We ran HSE06 on AcZn2PN4 (I-42m) and found that its calculated minimum direct band gap is 3.098 eV. We ran evGW0@PBEsol on Na2HgSe2 (I4/mmm) (under biaxial strain of +0.8% in the (001) plane) and found that its calculated minimum direct band gap is 3.140 eV. We ran DD-RSH-CAM on SnHfSi2O8 (Cmm2) and found that its calculated minimum direct band gap is 5.943 eV. When CdZn2SSe2 (Cm) (+3% [100] uniaxial strain, lateral dimensions fixed) is calculated with HSE06, the calculated minimum direct band gap is 1.938 eV. When PbGe3O8 (P2/m) (at the lattice parameters of SnGe3O8) is calculated with r2SCAN, the calculated minimum direct band gap is 1.386 eV. When NaLi2N (I-4m2) is calculated with rev-vdW-DF2 (remark: doubtful: the gap is so narrow that the bands may be crossed or inverted), the calculated minimum direct band gap is 0.455 eV. We ran GW (G₀W₀@r²SCAN) on montroydite (mercury(II) oxide) (Pnma) (under biaxial strain of -2% in the (001) plane) and found that its calculated minimum direct band gap is 3.076 eV. When SrPb3S4 (R-3m) is calculated with DD-RSH-CAM, the calculated minimum direct band gap is 1.422 eV. We ran r2SCAN on ordered RuGe0.25Si0.75 (R3) and found that its calculated minimum direct band gap is 0.368 eV. We ran DD-r²SCANH on ordered LiIn0.5Ga0.5Se2 (I-4) (+3% [001] uniaxial strain, lateral dimensions fixed) and found that its calculated minimum direct band gap is 3.350 eV. When AlBAs2 (P-4m2) (uniaxial [001] strain of +1.6%) is calculated with HSE06, the calculated minimum direct band gap is 1.511 eV. When KAuICl (R3m) is calculated with evGW@r²SCAN, the calculated minimum direct band gap is 6.972 eV. We ran LC-ωPBE on NaCaP (P4/nmm) and found that its calculated minimum direct band gap is 6.701 eV. We ran MN15-L on SrSnSe2 (Cm) and found that its calculated minimum direct band gap is 0.529 eV. When ferroelectric lithium niobate (uniaxial [0001] strain of +2.4%) is calculated with PBEsol, the calculated minimum direct band gap is 3.508 eV. In experiments on unstrained LiNbO3 (R3c), the smallest direct gap is 4.0 eV (single crystal, 298 K, direct transition). We ran PBEsol on AlO (Imm2) (on the lattice of GaO) and found that its calculated minimum direct band gap is 2.501 eV. When LiCa2PSe (P4/mmm) (under biaxial strain of -1.5% in the (001) plane) is calculated with DD-r²SCANH, the calculated minimum direct band gap is 2.613 eV. When Cs2OsO2F4 (C2/m) (uniaxial [001] strain of +2.4%) is calculated with HSE06, the calculated minimum direct band gap is 3.166 eV. When ordered Mg0.25Cd0.25Hg0.5Se (I-42m) (uniaxial [100] strain of +1.6%) is calculated with evGW0@r²SCAN, the calculated minimum direct band gap is 0.956 eV. When rutile titanium dioxide is calculated with GFN1-xTB (tight binding), the calculated minimum direct band gap is 1.492 eV. Experiment gives TiO2 (P42/mnm) a smallest direct gap of 3.2 eV (rutile). When B3 aluminum antimonide (-3.6% (001) biaxial strain, out-of-plane dimension fixed) is calculated with LDA, the calculated minimum direct band gap is 1.747 eV. In experiments on unstrained AlSb (F-43m), the smallest direct gap is 2.3 eV. We ran HISS on YGaO3 (R-3c) (on the lattice of LaGaO3) and found that its calculated minimum direct band gap is 6.330 eV. When In2Te5 (C2/m) is calculated with r²SCAN+D4, the calculated minimum direct band gap is 1.303 eV. When Al2GeS (I-42d) is calculated with HSE06, the calculated minimum direct band gap is 2.129 eV.